Computed values

## monoclinic ordered ReTe1.75S0.25 (Cm)
r2SCAN+rVV10 results
D(E) averaged from about 0.4 eV below to about 0.4 eV above EF: 0.309 states/eV per atom

## monoclinic ZrTi5N6 (C2/m), -2% equibiaxial strain in (001)
DFT-PBE results
D(E) averaged from about 0.4 eV below to about 0.4 eV above EF: 0.405 states/eV per atom
strain energy Es: 15.38 meV per atom
average in-plane stress (tensile positive): -12.76 GPa

## orthorhombic SrHfRu2Ge2 (Pmn2_1), uniaxial strain ε = +2% along [010]
DFT-PBE results
D(E) averaged from about 0.4 eV below to about 0.4 eV above EF: 0.607 states/eV per atom
strain energy Es: 1.211 meV per atom
uniaxial stress (tension positive): 1.160 GPa

## monoclinic ordered WGe0.5Si1.5 (P2/m)
PBEsol+SOC results
D(E) averaged from about 0.4 eV below to about 0.4 eV above EF: 0.158 states/eV per atom

## hexagonal FeSb (iron monoantimonide) (P6_3/mmc), antiferromagnetic order between adjacent (0001) planes
DFT-PBE results
D(E) averaged from about 0.4 eV below to about 0.4 eV above EF: 1.359 states/eV per atom
maximum atom-resolved spin moment: 0.000 μ_B
ΔE relative to the FM-initialized calculation: 142.3 meV per Fe atom

## hexagonal W3ReS8 (P-6m2), under 1.5 GPa
DFT-PBEsol results
D(E) averaged from about 0.4 eV below to about 0.4 eV above EF: 0.263 states/eV per atom

## cubic IrO2 (iridium(IV) oxide) (Pa-3), -1% equibiaxial strain in (111)
r2SCAN+D3(BJ)-ATM+SOC results
remark: doubtful
D(E) averaged from about 0.4 eV below to about 0.4 eV above EF: 0.572 states/eV per atom

## SnSi7C4Ge4 (P3m1)
rev-vdW-DF2 results
D(E) averaged from about 0.4 eV below to about 0.4 eV above EF: 0.261 states/eV per atom

## trigonal ordered Ta0.25Nb0.75Co2 (P3m1), spin-unpolarized
DFT-PBEsol results
D(E) averaged from about 0.4 eV below to about 0.4 eV above EF: 1.469 states/eV per atom
total energy with respect to the ferromagnetically initialised solution: 0.75 meV per Co atom

## monoclinic PtNiSi2 (Pm)
DFT (r2SCAN) results
D(E) averaged from about 0.4 eV below to about 0.4 eV above EF: 0.277 states/eV per atom

## trigonal Ru2PtAg (P3m1), under 4 GPa
DFT (r2SCAN) results
D(E) averaged from about 0.4 eV below to about 0.4 eV above EF: 0.652 states/eV per atom

## monoclinic MnFe4Ni11 (Cm), -1.2% equibiaxial strain in (010)
DFT-PBE results
D(E) averaged from about 0.4 eV below to about 0.4 eV above EF: 1.004 states/eV per atom
near-EF spin polarization: -44.91 %
maximum atom-resolved spin moment: 3.003 μ_B
strain energy Es: 2.317 meV per atom
average in-plane stress (tensile positive): -2.876 GPa

## ZrNbN2 (Imma), +1% uniaxial strain along [100]
DFT-PBEsol results
D(E) averaged from about 0.4 eV below to about 0.4 eV above EF: 0.385 states/eV per atom
strain energy Es: 1.192 meV per atom
uniaxial stress (tension positive): 3.587 GPa

## monoclinic RhCoCuNi (C2)
DFT (r2SCAN) results
D(E) averaged from about 0.4 eV below to about 0.4 eV above EF: 0.898 states/eV per atom
near-EF spin polarization: -60.68 %
maximum atom-resolved spin moment: 2.151 μ_B

## tetragonal AgAuSb (P4/nmm), at the lattice parameters of MnAuSb
DFT (LDA) results
remark: doubtful
D(E) averaged from about 0.4 eV below to about 0.4 eV above EF: 0.350 states/eV per atom

## HfZrN2 (P3m1), at 12 GPa
DFT (LDA) results
D(E) averaged from about 0.4 eV below to about 0.4 eV above EF: 0.246 states/eV per atom

## Hf4S5SeTe2 (P3m1), on the lattice of Mo4S5SeTe2
DFT-PBE results
remark: doubtful
D(E) averaged from about 0.4 eV below to about 0.4 eV above EF: 0.532 states/eV per atom

## tetragonal YSiGeNbSe8 (I-4m2)
DFT-PBE results
D(E) averaged from about 0.4 eV below to about 0.4 eV above EF: 0.231 states/eV per atom

## trigonal Mo2SbTe3 (P3m1)
DFT-PBE results
D(E) averaged from about 0.4 eV below to about 0.4 eV above EF: 0.758 states/eV per atom

## trigonal TaVN2 (P3m1), uniaxial strain ε = -1% along [0001]
DFT (r2SCAN) results
D(E) averaged from about 0.4 eV below to about 0.4 eV above EF: 0.540 states/eV per atom
strain energy Es: 1.924 meV per atom
uniaxial stress (tension positive): -5.296 GPa

## monoclinic NaCu3Ru2S6 (C2/m), +3.38% shear, axes [100] and [010]
DFT-PBE results
D(E) averaged from about 0.4 eV below to about 0.4 eV above EF: 0.526 states/eV per atom
strain energy Es: 0.504 meV per atom
shearing stress: 0.382 GPa

## orthorhombic TaW3O8 (Pmmm), -0.75% equibiaxial strain in (100)
DFT-PBEsol results
D(E) averaged from about 0.4 eV below to about 0.4 eV above EF: 0.384 states/eV per atom
strain energy Es: 2.632 meV per atom
average in-plane stress (tensile positive): -4.878 GPa

## monoclinic WRe2SnTe8 (Pm), under 4 GPa
DFT (LDA) results
D(E) averaged from about 0.4 eV below to about 0.4 eV above EF: 0.556 states/eV per atom

## trigonal NbMo7N8 (P3m1), uniaxial strain ε = -3% along [0001]
DFT-PBEsol results
D(E) averaged from about 0.4 eV below to about 0.4 eV above EF: 0.413 states/eV per atom
strain energy Es: 18.22 meV per atom
uniaxial stress (tension positive): -19.22 GPa

## hexagonal TaNb5C6 (P-6), +1% equibiaxial strain in (0001)
DFT-PBEsol results
remark: doubtful: the cells may differ in a second way, such as a distortion that only some of them made, so their differences needn't come from the stated change
D(E) averaged from about 0.4 eV below to about 0.4 eV above EF: 0.599 states/eV per atom
strain energy Es: 3.576 meV per atom
average in-plane stress (tensile positive): 3.829 GPa

## Zr3Al3C5 (P63/mmc), at 6 GPa
DFT-PBEsol results
D(E) averaged from about 0.4 eV below to about 0.4 eV above EF: 0.093 states/eV per atom

## hexagonal Ti3Co3SiGe2 (P-62c)
r2SCAN+rVV10 results
D(E) averaged from about 0.4 eV below to about 0.4 eV above EF: 0.622 states/eV per atom
near-EF spin polarization: 2.97 %
maximum atom-resolved spin moment: 0.694 μ_B

## monoclinic NbW3Se6Te2 (Pm), uniaxial strain ε = -0.8% along [010]
PBE+D3(BJ) results
remark: doubtful
D(E) averaged from about 0.4 eV below to about 0.4 eV above EF: 0.286 states/eV per atom

## orthorhombic InAg3O2 (Cmce)
PBE+D3(BJ) results
D(E) averaged from about 0.4 eV below to about 0.4 eV above EF: 0.119 states/eV per atom

## hexagonal Mg14AgSb (P-6m2)
DFT-PBEsol results
D(E) averaged from about 0.4 eV below to about 0.4 eV above EF: 0.388 states/eV per atom

## perovskite lanthanum vanadium trioxide (Pnma), -1% equibiaxial strain in (001)
DFT-PBEsol results
D(E) averaged from about 0.4 eV below to about 0.4 eV above EF: 0.489 states/eV per atom
near-EF spin polarization: 94.94 %
maximum atom-resolved spin moment: 1.704 μ_B
measured: unstrained LaVO3 (Pnma): ordered moment = 1.3 μB (for V, roughly, by neutron scattering)

## NbW3Si8 (Immm)
DFT-PBEsol results
remark: doubtful: the average over energy may be far from the value at the Fermi level itself, and can even change the other way
D(E) averaged from about 0.4 eV below to about 0.4 eV above EF: 0.233 states/eV per atom